DFT results

crystal, symmetry, method, remark, result, experimental value
InGaSb2, P3m1, LDA, doubtful, G_H 25.15 GPa; VRH Young's modulus 64.54 GPa; C11 83.39 GPa; C12 34.45 GPa; C13 26.69 GPa; C33 104.3 GPa, -
PdPtSi2, "Pmn2_1, No. 31", MACE-MPA-0 (machine-learned potential), -, G_H 64.79 GPa; VRH Young's modulus 171.9 GPa, -
LiMg3, "Fm-3m, No. 225", MEAM (force field), -, G_H 14.07 GPa; VRH Young's modulus 36.45 GPa; alloy formation energy referenced to the Im-3m phases of lithium and magnesium -23.89 meV atom⁻¹; VRH Poisson's ratio 0.295, -
AgCuLi4Sb2, "R3m, No. 160", SevenNet-l3i5 (machine-learned potential), -, G_H 12.62 GPa; VRH Young's modulus 34.83 GPa; C11 75.77 GPa; C12 40.17 GPa; C13 30.76 GPa; C33 81.00 GPa, -
ordered YPtSn0.25Ge0.75, "P-43m, No. 215", MACE-MPA-0 (machine-learned potential), doubtful: the cell is unstable against strain in DFT, G_H 17.52 GPa; VRH Young's modulus 47.89 GPa; VRH Poisson's ratio 0.367; longitudinal sound velocity v_l (polycrystalline) 3.067 km/s; S-wave velocity of the polycrystalline material 1.407 km/s; Debye temperature Θ_D from the average sound velocity 165.9 K, -
zinc-blende InP, F-43m, PBEsol, -, G_H 31.99 GPa; VRH Young's modulus 82.64 GPa; C11 93.25 GPa; C12 52.50 GPa; C44 43.30 GPa; VRH Poisson's ratio 0.292, "shear modulus 33 GPa, Young's modulus 89 GPa, C11 102.2 GPa (zinc-blende, single crystal, 298 K, average of three measurements, ultrasound velocity), C12 56.1 GPa (298 K), C44 46 GPa (cubic ZnS structure), Poisson's ratio 0.292 (isotropic average of measured elastic constants)"
Ta2VNb3C6, C2/m, PET-OMAD-S (machine-learned potential), -, "G_H 154.1 GPa; VRH Young's modulus 392.0 GPa; frequency of the highest optical mode at Γ in the computed cell 721.4 cm⁻¹; energy of mixing ΔE_mix (reference states: TaNbC2 and VNbC2, both in space group C2/m) 8.265 meV atom⁻¹; VRH Poisson's ratio 0.272; longitudinal sound velocity v_l (polycrystalline) 7.048 km/s", -
Co4Fe5Pd, "P4/mmm, No. 123", SevenNet-0 (machine-learned potential), doubtful: it relaxed to a cell whose proportions differ from the given one's by over 8%, G_H 40.18 GPa; VRH Young's modulus 106.8 GPa; C11 142.3 GPa; C12 57.61 GPa; C13 110.4 GPa; C33 162.1 GPa, -
fcc nickel, -, EAM (force field), -, G_H 86.38 GPa; VRH Young's modulus 223.6 GPa; C11 247.0 GPa; C12 148.4 GPa; C44 125.7 GPa; VRH Poisson's ratio 0.294, "shear modulus 76 GPa (typical value), Young's modulus 207 GPa (fcc, average), C11 247 GPa (fcc), C12 150 GPa (fcc, single crystal), C44 124 GPa (298 K), Poisson's ratio 0.3 (fcc)"
Sb4SeTe5, C2/m, PBEsol, -, G_H 23.50 GPa; VRH Young's modulus 58.27 GPa; VRH Poisson's ratio 0.240; longitudinal sound velocity v_l (polycrystalline) 3.243 km/s; S-wave velocity of the polycrystalline material 1.897 km/s; Debye temperature Θ_D from the average sound velocity 200.2 K, -
CHfN5Nb3Ti2, "Cm, No. 8", MACE-MPA-0 (machine-learned potential), -, G_H 119.4 GPa; VRH Young's modulus 310.8 GPa; frequency of the highest optical mode at Γ in the computed cell 592.9 cm⁻¹, -
CoPtNi2Si4, Pm, PET-OMat-S (machine-learned potential), -, G_H 72.91 GPa; VRH Young's modulus 191.9 GPa; VRH Poisson's ratio 0.316, -
ordered Mg0.125Cd0.125Zn0.75O, "Cm, No. 8", SevenNet-l3i5 (machine-learned potential), -, "G_H 35.55 GPa; VRH Young's modulus 97.18 GPa; frequency of the highest optical mode at Γ in the computed cell 528.0 cm⁻¹; energy of mixing ΔE_mix (reference states: MgZn3O4 and CdZn3O4, both in space group Pm) 3.377 meV atom⁻¹; VRH Poisson's ratio 0.367; longitudinal sound velocity v_l (polycrystalline) 5.654 km/s", -
ordered Al0.375In0.125Ga0.5Sb, "P1, No. 1", MACE-MPA-0 (machine-learned potential), -, "G_H 24.58 GPa; VRH Young's modulus 63.23 GPa; frequency of the highest optical mode at Γ in the computed cell 288.8 cm⁻¹; energy of mixing ΔE_mix (reference states: InGaSb2 and AlGaSb2, both in space group Cm) 2.313 meV atom⁻¹", -
In3GaAsP3, Pm, MACE-MPA-0+D3(BJ) (machine-learned potential), -, "G_H 28.41 GPa; VRH Young's modulus 75.07 GPa; energy of mixing ΔE_mix (reference states: In3GaP4 and In3GaAs4, both in space group Amm2) 2.977 meV atom⁻¹; VRH Poisson's ratio 0.321; empirical Vickers hardness estimate 4.290 GPa; longitudinal sound velocity v_l (polycrystalline) 4.736 km/s", -
ordered GaTe0.5Se0.25S0.25, "Cm, No. 8", MACE-MPA-0+D3(BJ) (machine-learned potential), -, "G_H 16.74 GPa; VRH Young's modulus 42.27 GPa; frequency of the highest optical mode at Γ in the computed cell 280.2 cm⁻¹; energy of mixing ΔE_mix (reference states: Ga4Se3S and Ga4Te3S, both in space group Cm) 0.804 meV atom⁻¹; VRH Poisson's ratio 0.263", -